DFT results

Crystal	Symmetry	System	Method	Remark	Result	experimental value
2H-InAs	-	-	MACE-MPA-0 (machine-learned potential)	without LO-TO splitting	highest-frequency Γ mode without LO–TO splitting 206 1/cm	InAs (P63mc): highest zone-centre phonon = 217.2 cm⁻¹ (nanostructure, 78 K, Raman scattering)
CdZnSe2	P3m1	+0.5% biaxial strain in the (0001) plane	DFT (PBEsol)	-	strain energy Es 0.261 meV per atom; mean in-plane stress σ∥ (positive = tensile) 0.477 GPa	-
Ge2ZrTiO6	I4mm	-	r2SCAN meta-GGA	-	ρ 4.710 g/cc; average nearest-neighbour interatomic distance 1.950 angstrom; a-axis length 5.420 angstrom; c 9.130 angstrom; ⟨d⟩ from the Ge site to its 8 NNs 2.557 angstrom	-
In2GaPAs2	Cm	-1% biaxial strain in the (001) plane	DFT (PBEsol)	without LO-TO splitting	highest-frequency Γ mode without LO–TO splitting 348 1/cm	-
Sn6Cu2Pd3Co	P-3m1	-	SevenNet-l3i5 (machine-learned potential)	-	enthalpy of formation -0.27 eV atom⁻¹	-
ScAl2LaO6	P3m1	-	GW (G0W0@PBEsol)	-	calculated energy gap 4.32 eV	-
VMoNb2O8	Cmm2	-	PET-OMat-S (machine-learned potential)	not the ground state; doubtful: it relaxed to a cell whose proportions differ from the given one's by over 8%	lowest Γ-point phonon frequency excluding acoustic modes (imaginary reported as negative) 48.65 1/cm	-
Cd2Pt	Fm-3m	-	DFT (PBEsol)	-	compression modulus 102 GPa	-
fluorite CdF2	Fm-3m	-	revTPSS	-	enthalpy of formation -2.15 eV atom⁻¹	formation enthalpy = -700.4 kJ/mol (C1 (fluorite), 298.15 K)
PbMnSc4	F-43m	-	DFT (PBE)	-	enthalpy of formation -0.13 eV atom⁻¹	-
SnPb	Pm-3m	-	DFT (PBEsol)	-	average DOS within approximately ±0.2 eV of the Fermi level 0.595 states/eV per atom	-
stannite-type SnMnCu2S4	-	-0.75% biaxial strain in the (100) plane	PET-OMat-S (machine-learned potential)	-	strain energy Es 0.457 meV per atom; mean in-plane stress σ∥ (positive = tensile) -0.474 GPa	-